Calculated properties

According to r2SCAN+U, monoclinic PdCrO<sub>4</sub> [C2/c] has an E<sub>form</sub> of -1.24 eV atom⁻¹.
According to r2SCANh, YHf2ZrN5 [Cmcm] has an E<sub>form</sub> of -1.95 eV atom⁻¹.
At the r2SCAN meta-GGA level, SrAl2O4 [Fd-3m] shows an E<sub>form</sub> of -3.00 eV atom⁻¹. When SrAl2O4 (P21) is measured, the formation enthalpy is -2325 kJ/mol (298 K, Barin's thermochemical tables).
At the r2SCAN+rVV10 level, tetragonal ThZrBi [I4/mmm] shows an E<sub>form</sub> of -0.53 eV atom⁻¹.
According to r2SCAN+rVV10, Cu3VTe3Se [R3m] has an E<sub>form</sub> of -0.34 eV atom⁻¹.
At the HSE06 hybrid DFT level, monoclinic InGaZrSn<sub>4</sub>O<sub>13</sub> [C2/m] shows an E<sub>form</sub> of -1.97 eV atom⁻¹.
According to HSE06 hybrid DFT, BeAlB3O7 [C2221] has an E<sub>form</sub> of -2.67 eV atom⁻¹.
According to r2SCAN+rVV10, MgZnBeTe3 [Cc] has an E<sub>form</sub> of -0.65 eV atom⁻¹.
According to r2SCAN meta-GGA, rhombohedral scandium monoselenide (ScSe) [R3m] has an E<sub>form</sub> of -1.79 eV atom⁻¹.
According to GGA-PBEsol, Ti2Co [Fd-3m] has an E<sub>form</sub> of -0.30 eV atom⁻¹.
According to r2SCAN meta-GGA, Ag2Sc2ZrO6 [C2/m] has an E<sub>form</sub> of -2.73 eV atom⁻¹.
According to r2SCAN meta-GGA, monoclinic CsGa<sub>4</sub>O(OH)<sub>3</sub>F<sub>8</sub> [Pm] has an E<sub>form</sub> of -2.35 eV atom⁻¹.